Simulation summary

compound & symmetry & functional & remark & result & observed \\
\hline
ytterbium hexaboride (YbB6) & Pm-3m & r2SCAN+D4 & - & E_f -0.50 eV per atom & - \\
CaCuP2O7 & P2_1/c & revPBE+D3 & in its own antiferromagnetic order & net magnetization 0.00 Bohr magnetons per atom & - \\
ceria (cerium dioxide) & Fm-3m & PBE0 & - & theoretical Eg (direct) 4.55 eV & smallest direct gap 3.27 eV (cubic fluorite, powder, UV-vis absorption) \\
Cs2KMnF6 & Fm-3m & revTPSS & - & theoretical Eg (direct) 0.93 eV & - \\
defect chalcopyrite zinc gallium selenide & I-4 & PBE & - & E_f -0.64 eV per atom & - \\
NaCl-type lanthanum monotelluride & - & PBE+D3 & - & E_f -1.60 eV per atom & formation enthalpy -279.2 kJ/mol (298 K, Knudsen effusion mass spectrometry) \\
ruthenium sesquisilicide (Ru2Si3) & Pbcn & HSE06 & - & E_f -0.81 eV per atom & - \\
rock-salt niobium monocarbide & Fm-3m & vdW-DF2 & - & ωTO(Γ) 458 cm⁻¹ & zone-centre TO phonon 17 THz (zone-centre optical mode, TO and LO not distinguished) \\
FeSiO3 & Pbca & r2SCANh & - & second-order elastic constant C33 137 GPa; second-order elastic constant C44 54.1 GPa; second-order elastic constant C66 62.2 GPa & - \\
K3Ta2AsS11 & Cc & r2SCAN0 & - & E_f -1.02 eV per atom & - \\
orthorhombic iron diselenide & - & LAK & - & m_spin(Fe) 3.45 μ_B & - \\
copper aluminum ditelluride (CuAlTe2) & I-42d & BEEF-vdW & - & average volume per atom 28.7 Å³ per atom & - \\
cerium sesquioxide (Ce2O3) & P-3m1 & r2SCANh & - & m_spin(Ce) 0.92 μ_B & - \\
mercurous fluoride (HgF) & I4/mmm & r2SCAN-L & - & E_f -1.28 eV per atom & formation enthalpy -492 kJ/mol for Hg2F2 (tetragonal, 298 K) \\
Ca2InNbO6 & P21/c & revPBE & - & electronic dielectric constant 4.80 & - \\
β-Ti3Au & - & PBE & - & length of lattice vector a 5.109 Å & a = 5.097 Å (A15) \\